formula & symmetry & case & functional & remark & result & observed \\
\hline
MgTe & No. 216 & Sb(Mg) defect, x_Sb = 6.25% & PBE & - & unit cell dimension a 6.549 angstrom; average distance from the dopant site to its 4 nearest neighbors 3.086 angstrom; change in cell volume per atom 1.917 % & - \\
HfNb2 & P-3m1 & - & PBE & - & calculated energy band gap 0.0 eV & - \\
wurtzite AlP & - & Ge(P) defect, 1 out of 18 & PBE & doubtful & total magnetic moment per cell 0.500 μB; largest atomic spin magnetic moment 0.072 μB & - \\
Cu₂GeSe₃ & No. 9 & - & r2SCAN+rVV10 & doubtful: the gap is so narrow that the bands may be crossed or inverted & calculated energy band gap 0.1 eV & band gap = 0.81 eV (300 K, optical absorption edge) \\
In₃PAs₂ & No. 156 & - & PBE & - & mean atomic volume 29 Å³/atom & - \\
MAX-phase Ti₂CGa & - & Pb(Ga) defect, x_Pb = 25% & r²SCAN & - & electronic density of states near the Fermi level (within about 0.4 eV) 0.366 states/eV per atom & - \\
α-Si3N4 & P31c & neutral N vacancy (site 2 of 4), 28-atom cell, Si-rich & PET-OMat-S (machine-learned potential) & - & formation energy E_f 2.8 eV & - \\
BaCaMg2Zn2 & Amm2 & - & PBE & - & E_f -0.1 eV atom⁻¹ & - \\
hexagonal close-packed Ni & - & (0001) slab, d_slab = 4.0 Å & r²SCAN & doubtful: it includes the strain energy of another functional's geometry & specific surface energy 2.0 J m-2 & Ni (Fm-3m): mean surface energy = 2.28 J/m² (solid-vapor surface) \\
Sn₂H & - & sheet & PBE+D3(BJ) & - & ionization potential (IP) 4.6 eV & - \\
ZnCdSSe & No. 156 & (112̄0) slab, d_slab = 4.1 Å & PW91 & - & electron affinity (EA) 3.5 eV & - \\
Ag₃ClF₂ & No. 139 & - & PBE & - & highest zone-center phonon frequency of the computed cell 278.7 cm-1 & - \\